{"formula": "tetragonal ZnV₂O₄", "expt.": "ordered moment = 0.65 μB (for V, 1.8 K, neutron powder diffraction)", "xc": "SOGGA", "density of states within about 0.4 eV of the Fermi level [states/eV per atom]": 0.620, "largest spin moment on one atom [μB]": 1.534}